Calculated properties

Al4 Cu1 Ni3 in P4/mmm, No. 123, Pd_{Ni} (site 2 of 3), 1 in 12 | PBEsol | a-axis length: 4.085 Å | c: 5.825 Å | ⟨d⟩ from the doped site to its 8 NNs: 2.580 Å | relative variation of the volume per atom: 1.349 %
Al2 Hf5 N2 Zr1 in Cm, No. 8 | PBEsol | a-axis length: 11.32 Å | cell length b: 3.297 Å | c: 8.823 Å
RuWO5 in Amm2, N substituting for O (next to 2 W), under +0.75% of biaxial strain in the (100) plane (on the ordered crystal's own axes), 5% N | PBEsol | a-axis length: 3.733 Å | cell length b: 3.933 Å | c: 12.37 Å | ⟨d⟩ from the doped site to its 2 NNs: 1.826 Å | relative variation of the volume per atom: 0.225 %
TeI, sheet | PBE+D3(BJ) | a-axis length: 8.049 Å | cell length b: 9.870 Å | distance between the outermost atomic planes: 4.691 Å
Ti in Im-3m | PBE | a-axis length: 3.252 Å | D_calc: 4.622 g/cc | mean nearest-neighbour (NN) spacing: 2.816 Å | Ti–neighbour distance averaged over the 8 closest atoms: 2.816 Å [experiment: a = 3.307 Å (beta, bcc (W type), above 900 C), density 4.35 g/cm³ (β (bcc))]
Cr1 La1 Sb3 in Pbcm, No. 57, vanadium substituting for Cr, 12.5% V | PBE | a-axis length: 13.38 Å | cell length b: 6.289 Å | c: 6.172 Å | ⟨d⟩ from the doped site to its 8 NNs: 2.823 Å | relative variation of the volume per atom: 0.120 %
Hg2SeTe in P3m1 | PBEsol | a-axis length: 4.470 Å | c: 7.321 Å | D_calc: 7.968 g/cc | mean nearest-neighbour (NN) spacing: 2.699 Å | closest atom–atom distance: 2.655 Å
corundum-type V2O3 in R-3c | PBE | a-axis length: 4.909 Å | c: 14.16 Å [experiment: a = 4.942, c = 14.016 Å (diffraction)]
Mo3 Te8 W1 in Pmm2, No. 25 | rev-vdW-DF2 | a-axis length: 3.535 Å | cell length b: 14.07 Å | c: 6.124 Å
Cd1 Te2 Zn1 in P3m1, No. 156 | r2SCAN | a-axis length: 4.460 Å | c: 7.393 Å | D_calc: 5.645 g/cc | mean nearest-neighbour (NN) spacing: 2.701 Å | closest atom–atom distance: 2.652 Å
orthorhombic PtSi in Pnma, Sn substituting for Si, 25% Sn | r2SCAN | a-axis length: 5.898 Å | cell length b: 3.651 Å | c: 6.075 Å | ⟨d⟩ from the doped site to its 8 NNs: 2.793 Å | relative variation of the volume per atom: 8.437 %
Mo1 N5 W4 in P-6m2, No. 187 | PBE | a-axis length: 2.871 Å | c: 14.50 Å
Fe2 La1 O6 Sr1 in R32, No. 155 | PBEsol | a-axis length: 5.377 Å | c: 13.12 Å
Hf1 S8 Sn3 in R-3m, No. 166, Cl_{S} (next to 1 Hf and 2 Sn), 6.25% Cl | PBE | a-axis length: 7.431 Å | c: 18.30 Å | ⟨d⟩ from the doped site to its 3 NNs: 2.803 Å | relative variation of the volume per atom: 1.362 %
L12 ScAl3 in Pm-3m, Ti substituting for Sc, 25% Ti | r2SCAN | a-axis length: 4.051 Å | ⟨d⟩ from the doped site to its 12 NNs: 2.838 Å | relative variation of the volume per atom: -2.579 %
Ag6 In1 Sn1 in Pmm2, No. 25 | PBE | a-axis length: 3.053 Å | cell length b: 9.578 Å | c: 5.419 Å
AuSn2 in Fm-3m | PBEsol | a-axis length: 6.677 Å
MoGe2 in Pnma | PBE | a-axis length: 6.397 Å | cell length b: 3.475 Å | c: 8.635 Å | D_calc: 8.346 g/cc | mean nearest-neighbour (NN) spacing: 2.606 Å | closest atom–atom distance: 2.562 Å [experiment: a = 6.343, b = 3.451, c = 8.582 Å (diffraction, on the paper's own axes); MoGe2 (β, MoSi2 type, I4/mmm): density 8.91 g/cm³ (calculated from X-ray cell)]
As1 Nb2 P1 in Imm2, No. 44, Te_{P}, 1 in 9 | PBE | a-axis length: 3.415 Å | cell length b: 3.448 Å | c: 11.66 Å | ⟨d⟩ from the doped site to its 6 NNs: 2.704 Å | relative variation of the volume per atom: 1.811 %
Al in R-3m, No. 166 | r2SCAN | a-axis length: 7.091 Å | c: 19.29 Å | D_calc: 1.920 g/cc | mean nearest-neighbour (NN) spacing: 2.608 Å | closest atom–atom distance: 2.541 Å [experiment: Al (phase not stated): density 2.7 g/cm³ (293 K, cubic)]
Mg1 Se3 Zn2 in P3m1, No. 156 | r2SCAN | a-axis length: 4.066 Å | c: 9.989 Å | D_calc: 4.550 g/cc | mean nearest-neighbour (NN) spacing: 2.469 Å | closest atom–atom distance: 2.452 Å
Sc3In2N5 in C2/m, Ti substituting for In, 1 in 6 | PBE | a-axis length: 10.64 Å | cell length b: 3.241 Å | c: 7.919 Å | ⟨d⟩ from the doped site to its 6 NNs: 2.199 Å | relative variation of the volume per atom: -1.901 %
S1 Se1 W1 in C2/m, No. 12 | PBE+D3(BJ) | a-axis length: 25.64 Å | cell length b: 3.216 Å | c: 5.558 Å
Sb1 Sc1 Se2 Te1 in R3m, No. 160 | PBE+D3(BJ) | a-axis length: 3.984 Å | c: 28.62 Å | D_calc: 5.728 g/cc | mean nearest-neighbour (NN) spacing: 2.791 Å | average layer-to-layer distance: 9.540 Å
Ca1 F2 in Fm-3m, No. 225 | PBEsol | a-axis length: 5.426 Å [experiment: a = 5.46 Å (fluorite, 298 K)]
Ge1 O4 Zr1 in I-4m2, No. 119, Ta_{Zr}, 1 in 5 | LDA | a-axis length: 3.809 Å | c: 10.17 Å | ⟨d⟩ from the doped site to its 6 NNs: 1.977 Å | relative variation of the volume per atom: 0.846 %
WMoN2 in P-6m2 | r2SCAN | a-axis length: 2.864 Å | c: 5.749 Å
O4 Si1 Sn1 in Cmmm, No. 65 | LDA | a-axis length: 6.218 Å | cell length b: 6.372 Å | c: 2.931 Å | D_calc: 6.027 g/cc | mean nearest-neighbour (NN) spacing: 1.822 Å | closest atom–atom distance: 1.743 Å
Al1 Ga3 N4 in Pm, No. 6, Ge_{Al}, 1 in 4 | PBEsol | a-axis length: 5.186 Å | cell length b: 3.176 Å | c: 5.501 Å | ⟨d⟩ from the doped site to its 4 NNs: 1.907 Å | relative variation of the volume per atom: 1.697 %
Al2 Mg1 O6 Ti1 in P-3m1, No. 164, Cu_{Mg}, 1 in 4 | PBEsol | a-axis length: 3.000 Å | c: 13.70 Å | ⟨d⟩ from the doped site to its 6 NNs: 2.051 Å | relative variation of the volume per atom: -2.045 %
AuSbV2O7 in C2, Ti substituting for V, 16.7% Ti | PBEsol | a-axis length: 7.367 Å | cell length b: 8.623 Å | c: 5.226 Å | ⟨d⟩ from the doped site to its 4 NNs: 1.832 Å | relative variation of the volume per atom: -1.824 %
Nb1 S2 in P4_2/mnm, No. 136 | PBEsol | a-axis length: 5.998 Å | c: 3.289 Å | D_calc: 4.407 g/cc | mean nearest-neighbour (NN) spacing: 2.409 Å | closest atom–atom distance: 2.409 Å [experiment: Nb1 S2 (phase not stated): density 4.4 g/cm³]